MoPt2-type Ni2V, (010) plane strained biaxially by +1.6%, remaining dimensions unchanged / MACE-MPA-0 (machine-learned potential) / E_strain: 7.696 meV per atom / average in-plane stress (σxx + σyy)/2 (tensile > 0): 6.356 GPa
WMo2Ta6Ti3 in Immm / EAM (force field) / bulk elastic modulus: 181 GPa
TiZrHfSSe5 in P1 / optB88-vdW / formation energy: -1.40 eV per atom
Li2GaF5 in P4/mmm / PBEsol+D3(BJ) / theoretical lowest direct bandgap: 4.816 eV
ScY2AlO6 in C2/m / r²SCAN / volume per atom: 11.3 Å3/atom
Cd3BeSTe3 in R3m / HSE / theoretical lowest direct bandgap: 1.216 eV / hole conductivity effective mass (directional harmonic mean): 0.286 m_e
Al2Se5 in I4/m / GGA-PBEsol / me*: 0.57 m_e
CsLiCdTe2 in I-4m2 / PET-OMat-S (machine-learned potential) / volume per atom: 35.3 Å3/atom
Ti2AlSb3 in P-4m2 / GGA-PBEsol / room-temperature resistivity: 31.6 μΩ·cm
Sc2SbSe in R-3m / optB88-vdW+U+SOC / mean density of states in a window of roughly ±0.2 eV centred on EF: 0.503 states/eV per atom
Na2In4ICl5 in C2/m / GGA-PBEsol (remark: doubtful) / hole conductivity effective mass (directional harmonic mean): 0.739 m_e
Cu6AlRh in P4/mmm / r²SCAN / formation energy: -0.10 eV per atom
AlNaPH in P63mc / CAM-B3LYP (remark: without LO-TO splitting) / highest optical phonon frequency at Γ: 1699 cm^-1
AuAgSe2 in C2/m / vdW-DF (remark: doubtful: it relaxed to a cell whose proportions differ from the given one's by over 8%) / mean density of states in a window of roughly ±0.2 eV centred on EF: 0.130 states/eV per atom
Na2K3RbAs2 in P3m1 / MACE-MPA-0 (machine-learned potential) (remark: without LO-TO splitting) / highest optical phonon frequency at Γ: 149 cm^-1
Zn3RhPt2Zr3 in P-62m / GGA-PBEsol / mean density of states in a window of roughly ±0.2 eV centred on EF: 0.662 states/eV per atom / G_VRH: 45.08 GPa / Hill-averaged Young's modulus: 123.3 GPa / C11: 243.6 GPa / C12: 136.9 GPa / C13: 143.2 GPa
CuS2 in Pnnm / MS0 / volume per atom: 16.5 Å3/atom; vs expt.: CuS2 (P21): volume = 15.50 Å³/atom (293 K, diffraction)
TlInS in Cmcm / GGA-PBEsol / mean density of states in a window of roughly ±0.2 eV centred on EF: 0.196 states/eV per atom
Zn3Al in C2/m, -2% biaxial strain in the (010) plane / GGA-PBEsol (remark: doubtful: the k-mesh, or the interpolation on it, may be too coarse) / volume per atom: 14.7 Å3/atom
Sn2Rh in I4/mcm / r²SCAN / volume per atom: 19.7 Å3/atom; vs expt.: volume = 19.37 Å³/atom (diffraction)
epsilon-indium sulphide, (10-10) in-plane biaxial strain of -0.5% / GGA-PBEsol / E_strain: 0.373 meV per atom / average in-plane stress (σxx + σyy)/2 (tensile > 0): -0.544 GPa
PdSe2Br2Cl4 in P-1, at 4 GPa / r²SCAN+D3(BJ) / a-axis lattice constant: 4.996 angstrom / b-axis lattice constant: 5.702 angstrom / unit cell dimension c: 7.766 angstrom / crystal density: 4.474 g/cc / ⟨dNN⟩: 2.241 angstrom / shortest Cl–X distance (X in the first shell): 2.152 angstrom
TaSnPtS6 in Cm / HISS / mean density of states in a window of roughly ±0.2 eV centred on EF: 0.286 states/eV per atom
GaIn3P3Sb in R3m / r²SCAN+SOC / volume per atom: 26.5 Å3/atom
YZn2Ge in P4/mmm / AM05 / volume per atom: 18.1 Å3/atom
Sn2Pd2CuAg3 in Amm2 / SevenNet-0 (machine-learned potential) / lowest zone-centre optic mode frequency (negative when imaginary): 44.49 cm^-1
copper(II) metasilicate (CuSiO3) in Pmma / HSE06+D3(BJ) (remark: not the ground state) / net spin moment: 0.20 μB/atom
AgCuGe4P6 in Cm / DFT-LDA / mean density of states in a window of roughly ±0.4 eV centred on EF: 0.137 states/eV per atom
Sr5BaSO3Te2 in Cm / DD-r²SCANH+SOC / theoretical bandgap: 2.52 eV
In3AlNSb3 in Amm2 / HSE / lowest zone-centre optic mode frequency (negative when imaginary): 39.13 cm^-1
Hf2Mg3 in R-3m / TM / theoretical bandgap: 0.00 eV
PbAuNi2 in Fm-3m / r²SCAN / mean density of states in a window of roughly ±0.2 eV centred on EF: 0.591 states/eV per atom / ⟨vF⟩: 5.995 10⁵ m/s / G_VRH: 28.39 GPa / Hill-averaged Young's modulus: 79.89 GPa / C11: 157.7 GPa / C12: 136.2 GPa